{"formula": "w-BN", "sg": "P63mc, hexagonal", "case": "+0.5% equibiaxial strain in (10-10)", "xc": "WC", "theoretical smallest valence-to-conduction band gap at the same k-point [eV]": 8.197, "experiment": "BN (hexagonal layered, P63/mmc): smallest direct gap 6.36 eV (film, 300 K, photocurrent excitation spectroscopy)"}
{"formula": "InGa2P3", "sg": "I-4m2", "case": "-1.2% uniaxial strain along [100]", "xc": "HSE06@PBE", "theoretical energy band gap [eV]": 1.93}
{"formula": "AgAs2CuS2", "sg": "Pmn21, orthorhombic", "case": "under uniaxial strain of -1.5% in the [100] direction, other dimensions fixed", "xc": "PBE+D3(BJ)", "D(E) averaged from about 0.4 eV below to about 0.4 eV above EF [states/eV per atom]": 0.079}
{"formula": "ilmenite MgO3Sn", "xc": "MACE-MPA-0 (machine-learned potential)", "compression modulus [GPa]": 147}